Calculated properties

## cotunnite-type TaON
DFT (r2SCAN) results
bulk modulus B: 316 GPa

## MnPdGe (Ima2)
DFT (r2SCAN) results
site magnetic moment (max.): 3.95 μB
saturation magnetic polarisation J_s: 0.95 T
absolute spin polarisation at the Fermi level: 14 %
experimental value: MnPdGe (P-62m): saturation moment per atom = 1.167 μB (powder, 6 K, saturation magnetization)

## tetragonal AuF3 (gold fluoride) (No. 140)
r²SCAN+rVV10 results
magnetic moment: 0.00 μB/atom

## orthorhombic K2CuCd2O2(CO3)2 (No. 64)
DFT (r2SCAN) results
formation energy from the elements: -1.49 eV per atom